Simulation summary

DFT (LDA) run on beta-tin Ge (I4_1/amd, no. 141) finished: volume = 17.9 Å³ per atom; vs measured: Ge (Fd-3m): volume 22.64 Å³/atom (298 K, diffraction)
DFT (PBE) run on Ti4GaAl3 (Pmmm) finished: volume = 16.1 Å³ per atom